## Al₅Cr (P6̄2m)
hybrid DFT (HSE06) results
magnetic moment per atom: 0.46 Bohr magnetons per atom

## Mo₄V₅ (P3̄m1), on the lattice of Nb5Mo4
hybrid DFT (HSE06) results
calculated energy gap: 0.00 eV

## CsCu₂P (I4₁/amd)
hybrid DFT (HSE06) results
calculated energy gap: 1.75 eV

## O₄Pb₂Zr (I4/mmm)
DFT (r2SCAN) results
calculated direct band gap: 2.267 eV

## V5Ir (Cmmm)
rSCAN results
calculated energy gap: 0.00 eV

## Pd₂PtSc₄Zn (R3̄m)
HISS+SOC results
calculated energy gap: 0.00 eV

## AlIn₄N₃Sb₂ (Cm)
HISS results
average DOS within approximately ±0.2 eV of the Fermi level: 0.111 states/eV per atom

## Li₃Ti₅ (P4/mmm)
DFT-PBEsol results
D_calc: 3.102 g/cm3
average distance from each atom to its closest neighbor: 2.693 Å
a-axis length: 2.693 Å
cell parameter along the c axis: 19.20 Å
average distance from the Li site to its 12 nearest neighbors: 3.019 Å

## tungsten digermanide (I4/mmm), +3.6% biaxial strain in the (001) plane
LAK results
mean atomic volume: 16.2 Å3/atom

## In₃Rh (Pnma)
hybrid DFT (HSE06) results
remark: doubtful: it includes the strain energy of another functional's geometry
E − E(P42/mnm): 35.49 meV atom⁻¹

## PtS₄Sn (P2/m)
optB88-vdW results
mean atomic volume: 21.0 Å3/atom

## AuCo₂Sn (P4/mmm), +2% biaxial strain in the (100) plane, other dimensions held
PET-OMat-S (machine-learned potential) results
softest optical mode frequency at q = 0 (negative if unstable): 70.33 cm-1

## C₁₄H₁₂O₈S₄ (P1̄)
rVV10 results
remark: doubtful: the cell isn't fully relaxed
direction-averaged hole mass mh (harmonic mean): 2.115 m_0

## As₂BiLi₁₂P (Imm2), -1.2% uniaxial strain along [010]
DFT (r2SCAN) results
remark: doubtful
direction-averaged hole mass mh (harmonic mean): 0.439 m_0

## Be₄Mg₂SeTe₅ (Cm), at 1 GPa
DFT (r2SCAN) results
a-axis length: 13.65 Å
unit-cell edge length b: 4.089 Å
cell parameter along the c axis: 11.76 Å
D_calc: 4.506 g/cm3
average distance from each atom to its closest neighbor: 2.424 Å
minimum distance from Te to its nearest neighbors: 2.394 Å

## GaLaNPt (P4/nmm), -1.2% uniaxial strain along [100]
optB88-vdW results
average DOS within approximately ±0.2 eV of the Fermi level: 0.323 states/eV per atom

## AsCo₂PdTe (P2₁/m)
SG4 results
average DOS within approximately ±0.2 eV of the Fermi level: 0.452 states/eV per atom

## In₄SSe₃Te₂ (R3m), on the lattice of Sb4SSe3Te2
rev-vdW-DF2 results
calculated energy gap: 0.00 eV

## Br₆RuTi (P3̄1m), +1% biaxial strain in the (0001) plane, other dimensions held
rev-vdW-DF2 results
calculated direct band gap: 0.640 eV

## C₁₆H₁₀ZnN₄O₂ (P1̄)
rVV10 results
D_calc: 1.807 g/cm3
average distance from each atom to its closest neighbor: 1.204 Å

## Ca2Mg2SiGe (Pmc21)
DFT-PBEsol results
E_f: -0.53 eV per atom

## C₄H₉NO₂Se (P1̄), -1% uniaxial strain along [010]
r2SCAN+D3(BJ) results
calculated energy gap: 4.26 eV

## rock-salt cadmium telluride, +0.8% uniaxial strain along [001]
rMS-RPBEl results
mean atomic volume: 28.2 Å3/atom
experimental value: unstrained CdTe (F-43m): volume 34.01 Å³/atom (diffraction)

## Ba₂Ge₂O₇Pb (I4/mmm), at 10 GPa
DFT (r2SCAN) results
mean atomic volume: 12.5 Å3/atom

## carbon dioxide (Cmce)
r2SCAN+rVV10 results
Hill-averaged shear modulus GH: 5.85 GPa
Hill Young's modulus EH: 15.02 GPa
E − E(Pbcn): -5.55 meV atom⁻¹
νH: 0.283
experimental value: CO2 (Pa-3): Poisson's ratio 0.26 (80 K); CO2 (solid, Pa-3): Young's modulus 13.12 GPa (80 K)

## IrNbO₆Pb₂ (Fm3̄m)
DFT (LDA) results
calculated direct band gap: 0.542 eV

## C₁₈H₁₀Cl₂N₂O₄ (P2₁/c)
r2SCAN+D3(BJ) results
E_f: -0.22 eV per atom

## AsLaPd (I4₁md)
BEEF-vdW results
c44: 25.33 GPa
νH: 0.345
longitudinal wave speed cL in a polycrystal: 4.116 km s⁻¹
aggregate shear-wave velocity VS: 2.001 km s⁻¹
Debye temperature from elastic constants: 234.2 K

## Ni₅RhTaW (Amm2)
hybrid DFT (HSE06) results
E_f: -0.17 eV per atom

## Au₆BBi₂ (Fm3̄m), on the lattice of Pd6BBi2
DFT (r2SCAN) results
average distance from each atom to its closest neighbor: 2.364 Å
first-shell ⟨d⟩ at the Au site: 2.187 Å

## In3PAs2 (Imm2), -1.6% biaxial strain in the (001) plane
PET-OMAD-S+D3(BJ) (machine-learned potential) results
mean atomic volume: 26.1 Å3/atom

## AgAsIn₂S₂ (I4̄m2)
DFT-PBEsol results
mean atomic volume: 25.3 Å3/atom